DFT results

[r²SCAN] Ga4As3Sb (R3m, rhombohedral), -1.6% biaxial strain in the (0001) plane (remark: doubtful: the gap is so narrow that the bands may be crossed or inverted): theoretical E_g (direct) = 0.020 eV; vs experiment: GaAs0.75Sb0.25 (alloy, F-43m): band gap 1.08 eV (film, 300 K, photoemission)
[HSE06@PBE] Ga2PAs (Cmm2, orthorhombic), -2% uniaxial strain along [100]: theoretical E_g (direct) = 1.926 eV; vs experiment: GaP0.5As0.5 (alloy, F-43m): smallest direct gap 2.04 eV (polycrystal, 1e+17 carriers per cm³, 300 K, electroreflectance)
[HSE06@PBE] CdHg2Te3 (C2): theoretical E_g (direct) = 1.032 eV
[PBE0] K2CuAs (Cmcm, orthorhombic), -2.25% biaxial strain in the (001) plane: theoretical E_g (direct) = 2.619 eV
[PBE] germanium oxide (I4_1/amd, tetragonal): theoretical E_g (direct) = 2.985 eV; vs experiment: GeO2 (rutile, P42/mnm): band gap 4.6 eV (single crystal, spectroscopic ellipsometry)
[GW (G0W0@PBE)] HfZr2SiO8 (Pm, monoclinic): theoretical E_g (direct) = 4.547 eV
[HSE06] Y2BiTaO7 (Imma): theoretical E_g (direct) = 3.201 eV
[PBE] thortveitite-type Cd2As2O7 (C2/m): theoretical E_g (direct) = 1.865 eV
[HSEsol] In2GaP3 (P3m1): theoretical E_g (direct) = 1.291 eV
[PBE] aluminium niobate (P-4m2, tetragonal), at 4 GPa: theoretical E_g (direct) = 2.247 eV
[HSE06] In3GaTe2Se2 (P3m1, trigonal): theoretical E_g (direct) = 0.879 eV
[PBEsol] Al3SbAs2O12 (C2): theoretical E_g (direct) = 3.146 eV
[AM05] InPS4 (I-4, tetragonal), +1.5% uniaxial strain along [001]: theoretical E_g (direct) = 2.410 eV; vs experiment: unstrained InPS4 (I-4): band gap 3.44 eV
[HSE06] Ba2SrTi3O9 (P4mm, tetragonal): theoretical E_g (direct) = 3.747 eV
[HSE06@PBE] ferroelectric orthorhombic zirconium oxide, +2% biaxial strain in the (001) plane: theoretical E_g (direct) = 6.066 eV; vs experiment: unstrained ZrO2 (monoclinic, P21/c): smallest direct gap 5.3 eV (electron energy loss spectroscopy)
[HSE06@PBE] rutile-type calcium bromide, -1% uniaxial strain along [110]: theoretical E_g (direct) = 5.843 eV